cubic WV2Ru (No. 225) by PBEsol -> density of states within about 0.2 eV of the Fermi level 0.550 states/eV per atom, mean Fermi velocity 3.112 10⁵ m/s, shear modulus (Hill average) 125.8 GPa, Young's modulus (Hill average) 327.3 GPa, elastic constant C11 495.6 GPa, elastic constant C12 162.7 GPa
B2 IrAl (No. 221), under 6 GPa by PBEsol (remark: doubtful) -> density of states within about 0.2 eV of the Fermi level 0.217 states/eV per atom
L12 Ag3Au (No. 221) by PBEsol (remark: doubtful) -> density of states within about 0.2 eV of the Fermi level 0.315 states/eV per atom, mean Fermi velocity 10.25 10⁵ m/s
α-diplatinum silicide, -1.5% (001) biaxial strain by r2SCAN -> density of states within about 0.2 eV of the Fermi level 0.224 states/eV per atom, mean Fermi velocity 11.75 10⁵ m/s, Drude plasma energy (mean over directions) 7.595 eV, Drude plasma energy (in the basal plane) 6.398 eV, Drude plasma energy (along c) 9.549 eV, resistivity times mean free path, ρλ (mean over directions) 10.87 10⁻¹⁶ Ω m²
tetragonal Ti4CN3 (No. 123) by PBEsol -> density of states within about 0.2 eV of the Fermi level 0.380 states/eV per atom, shear modulus (Hill average) 208.1 GPa, Young's modulus (Hill average) 504.6 GPa, elastic constant C11 556.0 GPa, elastic constant C12 198.3 GPa, elastic constant C13 124.2 GPa
cubic CsHgBr3 (No. 221) by PBE+D3(BJ) (remark: doubtful) -> density of states within about 0.2 eV of the Fermi level 0.145 states/eV per atom
cubic titanium dihydride, biaxially strained by +2% in the (001) plane, cell otherwise fixed by PBE -> density of states within about 0.2 eV of the Fermi level 0.597 states/eV per atom, mean Fermi velocity 1.861 10⁵ m/s, Drude plasma energy (mean over directions) 2.750 eV, Drude plasma energy (in the basal plane) 2.794 eV, Drude plasma energy (along c) 2.660 eV, resistivity times mean free path, ρλ (mean over directions) 12.16 10⁻¹⁶ Ω m²
tetragonal TaRuRhTi (No. 99) by PBEsol -> density of states within about 0.2 eV of the Fermi level 0.799 states/eV per atom, mean Fermi velocity 3.769 10⁵ m/s, shear modulus (Hill average) 87.56 GPa, Young's modulus (Hill average) 234.6 GPa, elastic constant C11 404.4 GPa, elastic constant C12 154.7 GPa
PdTi (P4/mmm) by AM05 -> density of states within about 0.2 eV of the Fermi level 1.173 states/eV per atom, mean Fermi velocity 3.879 10⁵ m/s
tetragonal TiAgCuAl (No. 99) by r2SCAN -> density of states within about 0.2 eV of the Fermi level 0.617 states/eV per atom, mean Fermi velocity 3.972 10⁵ m/s
α-ThSi2-type lanthanum disilicide (No. 141) by PBEsol -> density of states within about 0.2 eV of the Fermi level 0.515 states/eV per atom, Drude plasma energy (mean over directions) 5.286 eV, Drude plasma energy (in the basal plane) 5.285 eV, Drude plasma energy (along c) 5.287 eV, resistivity times mean free path, ρλ (mean over directions) 12.09 10⁻¹⁶ Ω m², resistivity times mean free path, ρλ (in the basal plane) 12.28 10⁻¹⁶ Ω m²
HfRuPtSi2 (I-4m2) by PBE -> density of states within about 0.2 eV of the Fermi level 0.364 states/eV per atom
hexagonal Pd3Cu3Sn2 (No. 187) by WC -> density of states within about 0.2 eV of the Fermi level 0.408 states/eV per atom
B2 AlPt (Pm-3m) by PBEsol -> density of states within about 0.2 eV of the Fermi level 0.331 states/eV per atom, Drude plasma energy (mean over directions) 8.030 eV, resistivity times mean free path, ρλ (mean over directions) 8.017 10⁻¹⁶ Ω m²
tetragonal RuNiAl2 (No. 123), at the lattice parameters of RuNiSi2 by LDA -> density of states within about 0.2 eV of the Fermi level 0.335 states/eV per atom, mean Fermi velocity 5.513 10⁵ m/s
tetragonal LaCo2B2 (No. 139), +2% uniaxial strain parallel to [001] by PBEsol+SOC -> density of states within about 0.2 eV of the Fermi level 0.444 states/eV per atom
cubic elemental silver (Ag) (No. 225), applied [001]–[110] shear of +3% by PBE+SOC -> density of states within about 0.2 eV of the Fermi level 0.268 states/eV per atom, mean Fermi velocity 14.19 10⁵ m/s, shear stress 0.903 GPa
rhombohedral RuAl6 (No. 148) by LDA+SOC -> density of states within about 0.2 eV of the Fermi level 0.269 states/eV per atom
CaSn2Sb2 (P-3m1) by PBEsol -> density of states within about 0.2 eV of the Fermi level 0.581 states/eV per atom, Drude plasma energy (mean over directions) 3.313 eV, Drude plasma energy (in the basal plane) 3.795 eV, Drude plasma energy (along c) 2.030 eV, resistivity times mean free path, ρλ (mean over directions) 22.88 10⁻¹⁶ Ω m², resistivity times mean free path, ρλ (in the basal plane) 18.20 10⁻¹⁶ Ω m²
trigonal TaRuCN (No. 156) by LDA -> density of states within about 0.2 eV of the Fermi level 0.346 states/eV per atom, mean Fermi velocity 5.892 10⁵ m/s
hexagonal beryllium (Be) (No. 194) by PBE+D3 -> density of states within about 0.2 eV of the Fermi level 0.057 states/eV per atom, Drude plasma energy (mean over directions) 5.761 eV, Drude plasma energy (in the basal plane) 6.180 eV, Drude plasma energy (along c) 4.816 eV, resistivity times mean free path, ρλ (mean over directions) 18.89 10⁻¹⁶ Ω m², resistivity times mean free path, ρλ (in the basal plane) 16.77 10⁻¹⁶ Ω m²
NaCl-type hafnium monoboride by PBEsol -> density of states within about 0.2 eV of the Fermi level 0.532 states/eV per atom, mean Fermi velocity 6.950 10⁵ m/s, Drude plasma energy (mean over directions) 7.168 eV, resistivity times mean free path, ρλ (mean over directions) 6.919 10⁻¹⁶ Ω m²
hexagonal TaNbB2 (No. 187) by PBE -> density of states within about 0.2 eV of the Fermi level 0.146 states/eV per atom
AlB2-type zirconium boride (No. 191), biaxially strained by -2.4% in the (11-20) plane, cell otherwise fixed by r2SCAN -> density of states within about 0.2 eV of the Fermi level 0.095 states/eV per atom, Drude plasma energy (mean over directions) 4.656 eV, resistivity times mean free path, ρλ (mean over directions) 22.45 10⁻¹⁶ Ω m², energy relative to the unstrained cell 24.69 meV/atom, mean in-plane stress, positive in tension -16.99 GPa
tetragonal Ti2TaRu3 (No. 123) by LDA+SOC (remark: doubtful) -> density of states within about 0.2 eV of the Fermi level 0.552 states/eV per atom
body-centered cubic molybdenum by PBEsol -> density of states within about 0.2 eV of the Fermi level 0.613 states/eV per atom, mean Fermi velocity 8.071 10⁵ m/s, Drude plasma energy (mean over directions) 8.853 eV, resistivity times mean free path, ρλ (mean over directions) 5.845 10⁻¹⁶ Ω m²; vs lab value: plasma energy = 7.5 eV; Mo (Im-3m): product of resistivity and mean free path = 7.7 10⁻¹⁶ Ω m² (film, 295 K, by Fuchs' model, Fuchs-Sondheimer fit of resistivity against thickness)
hexagonal AlCu (No. 194) by LDA -> density of states within about 0.2 eV of the Fermi level 0.258 states/eV per atom, mean Fermi velocity 7.839 10⁵ m/s
tetragonal NbRu2Al (No. 123) by LDA -> density of states within about 0.2 eV of the Fermi level 0.315 states/eV per atom, mean Fermi velocity 4.465 10⁵ m/s
trigonal titanium monoaluminide (TiAl) (No. 164) by PW91 -> density of states within about 0.2 eV of the Fermi level 0.773 states/eV per atom, mean Fermi velocity 3.631 10⁵ m/s
φ-AgIn2 (No. 140), +0.5% (001) biaxial strain by PBEsol -> density of states within about 0.2 eV of the Fermi level 0.402 states/eV per atom, Drude plasma energy (mean over directions) 8.111 eV, Drude plasma energy (in the basal plane) 8.197 eV, Drude plasma energy (along c) 7.936 eV, resistivity times mean free path, ρλ (mean over directions) 9.459 10⁻¹⁶ Ω m², resistivity times mean free path, ρλ (in the basal plane) 9.421 10⁻¹⁶ Ω m²
cubic WSi (No. 221), at the lattice parameters of RuSi by MS2 -> density of states within about 0.2 eV of the Fermi level 0.943 states/eV per atom, mean Fermi velocity 5.361 10⁵ m/s
Nb2AlC MAX phase, +3.6% uniaxial strain parallel to [0001] by PBE -> density of states within about 0.2 eV of the Fermi level 0.409 states/eV per atom, energy relative to the unstrained cell 12.90 meV/atom, uniaxial stress, positive in tension 8.105 GPa